DFT results

Experiment gives GeS (Pnma) a smallest direct gap of 1.59 eV (single crystal, 295 K, photoreflectance). At the HISS level, GeS (P63mc) shows a computed min. direct gap of 1.508 eV. According to LDA, a nanosheet of Sn2InSbSe5 (No. 36) (1 layer) has a computed min. direct gap of 1.146 eV. According to HSE12s, a nanosheet of SbSe2 (No. 12) (4 layers) has a computed min. direct gap of 1.595 eV. According to HSEsol+SOC, the MgCdZnTe3 (0 1 0) surface (No. 44) (8.9 Å film) has a computed min. direct gap of 2.399 eV.